{"compound": "livingstonite (HgSb4S8)", "method": "PBE", "unit cell dimension a [Å]": 22.539, "lattice parameter c [Å]": 30.761, "interaxial angle β [°]": 104.01}
{"compound": "vysotskite (palladium(II) sulfide)", "space_group": "P42/m", "observed": "a = 6.441, c = 6.619 Å (295 K, powder X-ray diffraction)", "method": "rVV10", "unit cell dimension a [Å]": 6.570, "lattice parameter c [Å]": 6.726}
{"compound": "IrSn2", "space_group": "Fm-3m", "observed": "a = 6.34 Å (fluorite, 298 K)", "method": "r2SCAN+rVV10", "unit cell dimension a [Å]": 6.343}
{"compound": "monoclinic lithium trivanadate", "space_group": "P21/m", "method": "BLYP", "unit cell dimension a [Å]": 7.010, "unit-cell parameter b [Å]": 3.594, "lattice parameter c [Å]": 12.044, "interaxial angle β [°]": 104.69}